Simulation summary

orthorhombic Zr<sub>2</sub>CuSi (Pnma), ISPIN = 1 / r²SCAN / density 6.50 g/cm³ / cohesive energy per atom 5.60 eV/atom / density of states at the Fermi energy 0.654 per eV per atom
monoclinic La<sub>2</sub>V<sub>2</sub>Ge<sub>3</sub> (C2/m) / r²SCAN / volume per atom 22.4 Å3/atom
orthorhombic Ni<sub>6</sub>Ga<sub>3</sub>SiAs<sub>2</sub> (Pmn2<sub>1</sub>) / r²SCAN / bulk modulus B 149 GPa
hexagonal Fe<sub>9</sub>B (P6<sub>3</sub>/mmc) / r²SCAN / density 7.75 g/cm³ / decomposition energy ΔE<sub>d</sub> (compound minus competing phases) 92 meV atom⁻¹ / cohesive energy per atom 4.80 eV/atom / density of states at the Fermi energy 0.40 per eV per atom
cubic HfOS (P2<sub>1</sub>3), (221) slab / r²SCAN / surface energy γ 1.01 J/m2
monoclinic LiBe<sub>4</sub>In<sub>4</sub>Al<sub>5</sub>Si<sub>6</sub>N<sub>20</sub> (Pc) / HSE06 / E<sub>f</sub> -1.02 eV/atom
Mn2GaAl(AsO4)4 (C2) / HSE06 / E<sub>f</sub> -1.64 eV/atom
monoclinic Al<sub>2</sub>WO<sub>6</sub> (P2<sub>1</sub>/c), ISPIN = 1 / r²SCAN / E<sub>f</sub> -2.81 eV/atom
tetragonal Mg<sub>2</sub>TeSe (I-42d) / HSE06 / calculated band-gap energy 3.27 eV
Mg3MnScN4 (P21/c) / r²SCAN / calculated band-gap energy 0.22 eV
tetragonal CsN<sub>3</sub> / r²SCAN / degree of cancellation of the positive thermal expansivity contribution by negative-γ phonon modes at T = 300 K (r2SCAN meta-GGA) 2 % / lowest principal thermal expansivity at 300 K from r²SCAN 37.3 ppm/K / maximum coefficient of linear thermal expansion in any direction at 300 K (r2SCAN) 51.3 ppm/K
monoclinic ScRhB (P2/m) / r²SCAN / density 6.77 g/cm³ / cohesive energy per atom 6.04 eV/atom / density of states at the Fermi energy 0.344 per eV per atom
monoclinic Gd<sub>2</sub>SiO<sub>5</sub> (P2<sub>1</sub>/c), (100) slab / r²SCAN / ionization energy 5.57 eV
orthorhombic Ge<sub>3</sub>WN<sub>4</sub> (Pmc2<sub>1</sub>) / r²SCAN / volume per atom 12.7 Å3/atom
rhombohedral CuFeSc<sub>2</sub>O<sub>5</sub> (R3m) / r2SCAN+U / volume per atom 12.0 Å3/atom
trigonal CaIn<sub>3</sub>Ge<sub>4</sub> (P3m1) / r²SCAN / net spin moment 0.00 μB per atom
rhombohedral CdCN<sub>2</sub> (R-3m) / r²SCAN / volume per atom 13.2 Å3/atom; vs experiment: volume = 13.10 Å³/atom (diffraction)
Zn4InP5 (P2/m) / r2SCAN+rVV10 / volume per atom 19.8 Å3/atom
monoclinic Bi<sub>2</sub>Pd<sub>3</sub>S<sub>6</sub> (C2/m) / r2SCAN+rVV10 / density 6.72 g/cm³ / cohesive energy per atom 3.76 eV/atom
rhombohedral Ge<sub>3</sub>WN<sub>6</sub> (R-3m) / r²SCAN / E<sub>f</sub> -0.04 eV/atom
orthorhombic CsAgI<sub>2</sub> (Cmcm) / r²SCAN / E<sub>f</sub> -1.05 eV/atom
monoclinic CuVF<sub>4</sub> (P2<sub>1</sub>/c) / r2SCAN+U (remark: the magnetic order is undecided) / largest site-resolved magnetic moment 1.56 μB / μ<sub>0M</sub> 0.28 T / ferromagnetic stabilization energy relative to the lowest competing magnetic order 0.5 meV per magnetic atom
rhombohedral K<sub>4</sub>MgTi<sub>3</sub>S<sub>8</sub> (R-3m) / r²SCAN / bulk modulus B 57 GPa
monoclinic AgTa<sub>2</sub>Te<sub>4</sub> (C2/m), ISPIN = 1 / r2SCAN+rVV10 / volume per atom 26.0 Å3/atom